Simulation summary

tetragonal TaVSn2 (I4mm, tetragonal) by HSE03 => N(E) within ~0.4 eV of EF 0.620 states/eV per atom, highest Γ-point phonon frequency of the simulation cell 275.1 cm⁻¹
tetragonal Ag2CuIn (I4/mmm, tetragonal), on the lattice of Pd2CuIn by DFT (r2SCAN) => calculated electronic band gap 0.00 eV
tetragonal TaSn (I4/mmm, tetragonal) by HISS => calculated electronic band gap 0.00 eV
rhombohedral bismuth selenobromide (R3m, rhombohedral) by r²SCAN+D3(BJ) => mean atomic volume 32.0 Å³/atom
monoclinic silicon dioxide (C2, monoclinic), +1.5% uniaxial strain along [100] by DFT-PBEsol => E(ε) − E(0) 0.721 meV atom⁻¹, σ (uniaxial, tension positive) 0.918 GPa
monoclinic La4SnGe3 (Cm, monoclinic), -1% biaxial strain in the (010) plane by WC => N(E) within ~0.2 eV of EF 0.869 states/eV per atom
Sc6AlN7 (Immm) by hybrid DFT (HSE06) => ΔHf -1.94 eV/atom
InGa3P3Sb (R3m) by GFN1-xTB (tight binding) (remark: without LO-TO splitting) => highest-frequency Γ mode without LO–TO splitting 355 cm⁻¹
fluorite calcium fluoride, +1.12% shear strain between [001] and [110] by LDA (VWN) => calculated smallest valence-to-conduction band gap at the same k-point 7.244 eV [measured: unstrained CaF2 (Fm-3m): smallest direct gap 12.1 eV (far-UV reflectance)]
tetragonal HfTiSi (P4/nmm, tetragonal), +2.4% uniaxial strain along [110], other dimensions held by hybrid DFT (HSE06) (remark: without LO-TO splitting) => highest-frequency Γ mode without LO–TO splitting 356 cm⁻¹
tetragonal NaLiTeO4 (I-4, tetragonal), +1.6% uniaxial strain along [110] by GW (G₀W₀@HSE06) => calculated smallest valence-to-conduction band gap at the same k-point 7.114 eV
Ag3ZrF7 (Cm), on the lattice of Ag3TiF7 by PBE0 => calculated electronic band gap 4.01 eV
cubic OsGe (P2_13, cubic) by TM => calculated electronic band gap 0.41 eV
BaAu2BP (I4mm) by DFT-PBEsol => ΔHf -0.27 eV/atom
MgZn5Te2Se4 (Cm) by r²SCAN+D3(BJ) (remark: doubtful: it includes the strain energy of another functional's geometry) => ΔHf -0.77 eV/atom
tetragonal BaPbNb2N2O4 (I4mm, tetragonal) by TM (remark: doubtful) => electron band mass 0.55 m_0